| compound | symmetry | functional | volume per atom [Å^3/atom] | lab value |
|---|---|---|---|---|
| NbBO4 | I41/amd | r2SCAN+rVV10 | 8.8 | volume 8.81 Å³/atom (diffraction) |
| Sc2MnS4 | Fd-3m | DFT (r2SCAN) | 21.3 | volume 21.30 Å³/atom (diffraction) |
| AuLuO2 | R-3m | DFT (r2SCAN) | 15.6 | - |
| yavapaiite-type BaGeP2O8 | - | hybrid DFT (HSE06) | 13.2 | volume 12.95 Å³/atom (293 K, diffraction) |
| BaNdGaO4 | I4mm | DFT (r2SCAN) | 13.8 | BaNdGaO4 (P212121): volume 14.85 Å³/atom (diffraction) |
| AuIn3O6 | P-1 | hybrid DFT (HSE06) | 12.3 | - |
| Hf3CaN4 | Pm-3m | DFT (r2SCAN) | 12.0 | - |
| ErCsO2 | P63/mmc | r2SCAN+rVV10 | 17.7 | - |
| Sn3BaS4 | Pm | r2SCAN+rVV10 | 26.4 | - |
| Pt3Y5 | P63/mcm | DFT (r2SCAN) | 23.9 | - |
| Nb2AcCsO7 | P4/mmm | hybrid DFT (HSE06) | 16.0 | - |
| SrMg2As2O8 | R-3 | DFT (r2SCAN) | 12.1 | - |
| CdSbS2Br | C2/m | r2SCAN+rVV10 | 24.5 | volume 24.56 Å³/atom (293 K, diffraction) |
| pyrite-type CdSe2 | Pa-3 | DFT (r2SCAN) | 24.8 | - |
| Ti8NaO13 | R-3 | DFT (r2SCAN) | 10.9 | - |
| Nb2TiZnO8 | P2 | DFT (r2SCAN) | 11.0 | - |